DFT results

PBE gives the (100) surface of BaLi2GeS4 (I-42m) (13.4 Å film) a CBM depth below vacuum of 3.93 eV.
PBEsol gives the (11-20) surface of Sn2SSe (R-3m) (8.3 Å film) a CBM depth below vacuum of 3.84 eV.
HSE06@PBE predicts that an atomically thin sheet of BiSrS2F (P4/nmm) (2 layers) (remark: doubtful: the k-points may have missed a band edge, or a crossing of bands) has a CBM depth below vacuum of 4.29 eV.
r2SCAN gives PtNa2C2(11-20) (P-3m1) (6.8 Å film) a CBM depth below vacuum of 3.54 eV.
HSE06+D3(BJ) predicts that an atomically thin sheet of ordered AlTe0.5Se0.5 (remark: doubtful) has a CBM depth below vacuum of 3.44 eV.
vdW-DF2 predicts that an atomically thin sheet of ordered Hf0.25Zr0.75S3 has a CBM depth below vacuum of 5.07 eV.
PBEsol gives Al2Ga3NP4(11-20) (R3m) (7.5 Å film) a CBM depth below vacuum of 4.16 eV.
PBE gives CuSrSb(11-20) (P63/mmc) (4.5 Å film) a CBM depth below vacuum of 2.75 eV.
vdW-DF-cx gives an atomically thin sheet of Pb3GeSe4 (remark: doubtful) a CBM depth below vacuum of 3.04 eV.
r2SCAN+rVV10 predicts that an atomically thin sheet of ordered Hf0.25Zr0.5Ti0.25Se2 (P2/m) (2 layers) has a CBM depth below vacuum of 5.41 eV.
HSE06 predicts that ordered HgSe0.5Te0.5(11-20) (P3m1) (9.1 Å film) has a CBM depth below vacuum of 4.46 eV.
PBEsol predicts that wurtzite GaAs(10-10) (P63mc) (13.7 Å film) has a CBM depth below vacuum of 3.95 eV. When GaAs (F-43m) is measured, the electron affinity is 4.07 eV (300 K).
PBEsol gives ordered Mg0.5Cd0.5Se(11-20) (R-3m) (3.9 Å film) a CBM depth below vacuum of 4.07 eV.
PW91 predicts that 2H-Si(11-20) (7.7 Å film, hydrogen-capped) has a CBM depth below vacuum of 3.26 eV.
HSE06@PBE predicts that an atomically thin sheet of BN (Fmm2) (1 layer) has a CBM depth below vacuum of 0.98 eV. As measured, BN (cubic, F-43m) has an electron affinity of -0.3 eV.
WC predicts that ordered AlAs0.5Sb0.5(11-20) (R3m) (10.4 Å film) has a CBM depth below vacuum of 4.47 eV.
LDA+SOC predicts that an atomically thin sheet of 3R-MoSe2 (4 layers) (remark: doubtful) has a CBM depth below vacuum of 4.27 eV.
HSE06@PBE predicts that ordered Mg0.5Zn0.5O(10-10) (R-3m) (4.4 Å film) has a CBM depth below vacuum of 3.12 eV.
PBE+D3(BJ) gives a sheet of WTeSe (C2/m) (1 layer) a CBM depth below vacuum of 3.39 eV.
optB88-vdW predicts that a sheet of HfZrSe4 has a CBM depth below vacuum of 5.31 eV.
HSE06@PBE gives AlYO3(11-20) (R-3c) (10.6 Å film) a CBM depth below vacuum of 2.10 eV.
PBEsol+D3 gives MgCaC4(010) (Cm) (5.5 Å film) a CBM depth below vacuum of 3.51 eV.
vdW-DF-cx gives the (11-20) surface of Li2BiNbO6 (R-3) (5.1 Å film) a CBM depth below vacuum of 5.44 eV.
PBE predicts that Bi2O2Te(101) (I4/mmm) (11.4 Å film) has a CBM depth below vacuum of 3.52 eV.
HSE06@PBE gives ordered NaCl0.5Br0.5(11-20) (R-3m) (11.9 Å film) a CBM depth below vacuum of 1.68 eV.
LDA predicts that wurtzite GeC(10-10) (P63mc) (11.2 Å film, hydrogen-capped) has a CBM depth below vacuum of 1.84 eV.
PBE gives SnGeSi(001) (C2/m) (16.0 Å film, hydrogen-capped) a CBM depth below vacuum of 3.78 eV.
r2SCAN+rVV10 gives an atomically thin sheet of α-GeSe (Pnma) (2 layers) a CBM depth below vacuum of 3.54 eV. Experiment gives GeSe (Pnma) an electron affinity of 4.27 eV (ionisation energy less the band gap).
PBEsol predicts that a sheet of In4Ga2TeSe5 has a CBM depth below vacuum of 4.35 eV.
PBE+D3 gives α-cristobalite SiO2(100) (7.6 Å film) a CBM depth below vacuum of 2.02 eV. In the lab, SiO2 (phase not stated) shows an electron affinity of 0.9 eV.
PBE gives α-cristobalite GeO2(001) (9.1 Å film) a CBM depth below vacuum of 6.14 eV.
HSEsol predicts that ScBaO2I(100) (Cmcm) (12.1 Å film) has a CBM depth below vacuum of 4.20 eV.